According to SevenNet-0+D3(BJ) (machine-learned potential), ordered Zr0.5Ti0.5O2 (C2/m, No. 12) has a formation energy of -3.22 eV/atom. When ZrTiO4 (Pbcn) is measured, the formation enthalpy is -2024.1 kJ/mol (298 K).
At the PET-OMat-S (machine-learned potential) level, HfMoN2 (P-6m2, No. 187) shows a formation energy of -0.89 eV/atom.
At the AM05 level, InGa2Al2As5 (Cm, No. 8) (remark: doubtful: it includes the strain energy of another functional's geometry) shows a formation energy of -0.32 eV/atom.
At the PBE level, Fe3Ni2 (I4/mmm) shows a formation energy of -0.05 eV/atom.
At the r²SCAN+D3(BJ) level, Zr2GeSiO8 (I-4, No. 82) shows a formation energy of -3.12 eV/atom.
According to PBE+D3(BJ), a 2D sheet of ordered GaSb0.5As0.5 (P4mm, No. 99) (1L) has a formation energy of 0.18 eV/atom.
At the PBE level, MnP-type NiSi (Pnma, No. 62) shows a formation energy of -0.48 eV/atom. Experiment gives NiSi (Pnma) a formation enthalpy of -85.3 kJ/mol, or -0.442 eV/atom (298 K).
At the r²SCAN level, Ba4Ge2Se4TeS3 (Pm, No. 6) shows a formation energy of -1.59 eV/atom.
At the LDA level, Sr2NbTiO6 (P4/mmm, No. 123) (remark: doubtful: it includes the strain energy of another functional's geometry) shows a formation energy of -3.42 eV/atom.
According to LDA, PtNiGeSi (Pmn21, No. 31) (remark: doubtful: it includes the strain energy of another functional's geometry) has a formation energy of -0.50 eV/atom.
According to PBE, Heusler Co2MnSi (Fm-3m) (remark: doubtful: it includes the strain energy of another functional's geometry) has a formation energy of -0.41 eV/atom. When Co2MnSi (Fm-3m) is measured, the formation enthalpy is -169 kJ/mol (at 298 K, by direct synthesis calorimetry).
According to PBE, Ba2N (R-3m, No. 166) (remark: doubtful) has a formation energy of -0.44 eV/atom.
According to optB88-vdW, Pb2SnSiCl12 (C2, No. 5) has a formation energy of -1.28 eV/atom.
According to PBE+rVV10L, Al7InP6As2 (C2, No. 5) (remark: doubtful: it includes the strain energy of another functional's geometry) has a formation energy of -0.51 eV/atom.
At the LDA level, CoNi2Si6 (Immm) (remark: doubtful: it includes the strain energy of another functional's geometry) shows a formation energy of -0.53 eV/atom.
According to PW91, MnNbAs2 (P-3m1, No. 164) (remark: doubtful: it includes the strain energy of another functional's geometry) has a formation energy of -0.40 eV/atom.
According to MACE-MPA-0 (machine-learned potential), NiAuSn2 (P-3m1, No. 164) has a formation energy of -0.23 eV/atom.
According to r²SCAN, Sr2HfTiO6 (I4/m) has a formation energy of -3.54 eV/atom.
At the MACE-MPA-0 (machine-learned potential) level, La3Si2 (P4/mbm, No. 127) shows a formation energy of -0.64 eV/atom.
At the LDA level, NbOI2 (C2) (remark: doubtful) shows a formation energy of -1.81 eV/atom.
At the PET-OMAD-S+D3(BJ) (machine-learned potential) level, In2Al3GaSb2As4 (C2, No. 5) shows a formation energy of -0.15 eV/atom.
According to PBEsol, In3GaPSb3 (Cm) has a formation energy of -0.06 eV/atom.
At the SevenNet-0 (machine-learned potential) level, CuInO2 (P3m1) shows a formation energy of -0.91 eV/atom.
According to LDA, Ti2Te2P (R-3m, No. 166) (remark: doubtful: it includes the strain energy of another functional's geometry) has a formation energy of -0.98 eV/atom.
At the PBE level, ScTaO4 (Pc, No. 7) (remark: doubtful: it includes the strain energy of another functional's geometry) shows a formation energy of -3.13 eV/atom.
According to r²SCAN, WSSe (P-3m1) (remark: doubtful: it includes the strain energy of another functional's geometry) has a formation energy of -0.73 eV/atom.
According to r²SCAN+rVV10, a 2D sheet of SnBiSbTe4 (R3m, No. 160) (1L) (remark: doubtful: it includes the strain energy of another functional's geometry) has a formation energy of -0.18 eV/atom.
At the PET-MAD-S 1.6 (machine-learned potential) level, CdCl2 (R-3m, No. 166) (remark: doubtful: it includes the strain energy of another functional's geometry) shows a formation energy of -1.38 eV/atom. When CdCl2 (R-3m) is measured, the formation enthalpy is -93.6 kcal/mol (CdCl2 type, 298 K).
According to PBE, Zr4Pd2O (Fd-3m, No. 227) (remark: doubtful: it includes the strain energy of another functional's geometry) has a formation energy of -1.16 eV/atom.
According to PET-OMat-S (machine-learned potential), HfZrN2 (C2/m) has a formation energy of -1.82 eV/atom.
At the PBE level, ordered Si0.5Ge0.5 (Pmm2, No. 25) shows a formation energy of 0.03 eV/atom.
At the PBE level, Al4SnGeSi2O14 (Cm, No. 8) shows a formation energy of -2.48 eV/atom.